DFT results

HSE06 hybrid DFT gives MgLa2GeO6 (R-3) a volume of 11.7 Å³ per atom.

mBEEF predicts that Hf3TiIr4 (Imm2, orthorhombic) has a volume of 16.2 Å³ per atom.

r2SCAN+rVV10 predicts that HfTiNi2W2 (Imm2) has a volume of 15.2 Å³ per atom.

GGA-PBEsol predicts that Au5Ag (Cmmm, orthorhombic) has a volume of 16.9 Å³ per atom.

rMS-RPBEl predicts that AlB2-type hafnium diboride (P6/mmm, hexagonal) has a volume of 9.9 Å³ per atom. Experimentally, it has a volume of 9.90 Å³/atom (diffraction).

mBEEF gives Sn2S (P63/mmc, hexagonal) a volume of 23.9 Å³ per atom.

DFT-LDA predicts that La2Ni3Ge (P-6m2, hexagonal) (-1% equibiaxial strain in (0001)) has a volume of 18.7 Å³ per atom.

r2SCAN meta-GGA gives BaMg3Te4 (Pm-3m, cubic) a volume of 32.0 Å³ per atom.

PET-OMat-S (machine-learned potential) gives Cs2Rb2BeAsP (R3m, rhombohedral) (+2.25% equibiaxial strain in (0001)) a volume of 42.3 Å³ per atom.

PET-OMat-S (machine-learned potential) predicts that ZrTiRh (P4/nmm, tetragonal) has a volume of 17.5 Å³ per atom.

GGA-PBEsol predicts that Cd2ZnSSe2 (Imm2) has a volume of 24.8 Å³ per atom.

GGA-PBEsol predicts that D022-TiGa3 (I4/mmm) has a volume of 15.2 Å³ per atom. When it is measured, the volume is 15.67 Å³/atom (diffraction).